First-principles data

## Ga2AlAs2Sb(100) [#44], 8.4 Å film
PBEsol results
ionization potential: 4.82 eV

## GaAl2PAs2 [#8], neutral P-on-Ga antisite defect, 36-atom cell, from the pure elements
LDA results
remark: doubtful: it includes the strain energy of another functional's geometry
defect formation enthalpy ΔHf: 2.40 eV

## Cd2HgS2Te [#156]
PBE results
remark: doubtful: it includes the strain energy of another functional's geometry
heat of formation: -0.42 eV/atom

## Ti3CN2 [#164], substitutional B impurity at the N site, 5.56% B
r2SCAN results
unit-cell edge length a: 3.021 angstrom
unit-cell parameter c: 7.404 angstrom
average distance from the dopant site to its 6 nearest neighbors: 2.149 angstrom
ΔV_atom/V_atom: 0.607 %

## HfRu2IrO8 [#71], substitutional As impurity at the O site (next to 1 Hf and 2 Ru), 1 in 16
PBE results
density of electronic states g(E) within roughly 0.4 eV on either side of the Fermi level: 0.519 states/eV per atom

## CoPd [#166]
LDA results
total magnetic moment per atom: 1.04 μB per atom
lab value: CoPd (alloy, Fm-3m): saturation moment per atom 1.165 μB (magnetic induction)

## carbon [#166], two-dimensional (2D) nanosheet, 3 layers
HSE06 results
remark: doubtful
work function φ: 4.34 eV
lab value: C (graphene, P63/mmc): work function 4.6 eV (monolayer)

## ordered Ge0.5Sn0.5O2 [#5]
SevenNet-0 (machine-learned potential) results
heat of formation: -1.49 eV/atom

## Ti2Co3GeSi3 [#38]
MACE-MPA-0 (machine-learned potential) results
volume per atom: 13.1 Å3/atom

## ordered Al0.875Ga0.125Te0.375Se0.375S0.25 [#6]
PBE+D3(BJ) results
volume per atom: 25.8 Å3/atom

## ordered Mg0.6Zn0.4O [#12], neutral Mg-on-Zn antisite defect, 30-atom cell, from the pure elements
SevenNet-0+D3(BJ) (machine-learned potential) results
defect formation enthalpy ΔHf: -2.95 eV

## InGaO3(0001) [#148], 19.1 Å film
PBE+D3(BJ) results
electron affinity (EA): 4.71 eV